First-principles data

Sr in Im-3m, +0.75% biaxial strain in the (111) plane by r2SCAN -> mean atomic volume 56.4 Å³ per atom [expt.: unstrained Sr (Fm-3m): volume = 56.32 Å³/atom (diffraction)]
Pd6NiBi in #123 by PBEsol -> mean atomic volume 15.2 Å³ per atom
Pt2Ga5 in #166 by r2SCAN -> density of states within about 0.2 eV of the Fermi energy 0.315 states/eV per atom
Si in C2/m by PET-OMat-S (machine-learned potential) -> lowest zone-center optical phonon frequency (negative if imaginary) 105.2 1/cm